Si₂CSn [P2/m] was studied in HSE06, where its mean density of states in a window of roughly ±0.4 eV centred on E_F equals 0.033 states/eV per atom.
A tin dopant on a zinc site in stannite CZGSe [I4̄2m] (1 out of 4) was studied in HSE06 (remark: doubtful: it includes the strain energy of another functional's geometry), where its substitution energy E_sub equals 2.3 eV.
Within r2SCAN, a thallium dopant on an aluminum site in ZrIrNiAl [F4̄3m] (1 out of 8) is found to have a mean density of states in a window of roughly ±0.4 eV centred on E_F of 0.641 states/eV per atom.
Within HSE06, a gallium dopant on a silicon site (next to 6 Hf and 2 Si) in ZrSi2-type hafnium disilicide (Ga doping level: 5%) is found to have a mean density of states in a window of roughly ±0.4 eV centred on E_F of 0.181 states/eV per atom.
ilmenite-type magnesium metagermanate was studied in PBEsol, where its calculated VBM–CBM gap equals 3.9 eV. As measured, MgGeO3 (Pbca) has an optical gap of 5.68 eV (polycrystal, 295 K, diffuse reflectance).
A neutral gallium antisite on the carbon site (site 1 of 2) in Hf₈Ga₂C₃N₃ [P3̄m1] (48-atom simulation cell) was studied in PBEsol, where its mean density of states in a window of roughly ±0.4 eV centred on E_F equals 0.296 states/eV per atom.
Within HSE06, a (101̄0) surface slab of LaNi₂Ga (≈11-Å-thick layer with the outermost La substituted by Y, indices in the ordered crystal's lattice basis) is found to have a workfunction of 3.7 eV.
HgGaTeI [P3m1] was studied in HSE06+D3(BJ), where its atomic volume equals 32 Å³ per atom.
SrPd₂SnAs [Cmme] was studied in r²SCAN-L, where its mean density of states in a window of roughly ±0.4 eV centred on E_F equals 0.493 states/eV per atom.
Within PBEsol, the (010) surface of GeSiO4 [Pc] (14.2 Å film) is found to have a VBM depth below vacuum of 8.1 eV.
An arsenic dopant on an oxygen site in Hf₂N₂O [I4/mmm] (1 out of 5) was studied in revPBE0, where its total spin magnetic moment of the cell equals 1 μ_B and its maximum local spin moment equals 0.361 μ_B.
Au₂AsPO₈ [P4̄] was studied in HSE06, where its calculated VBM–CBM gap equals 3.5 eV.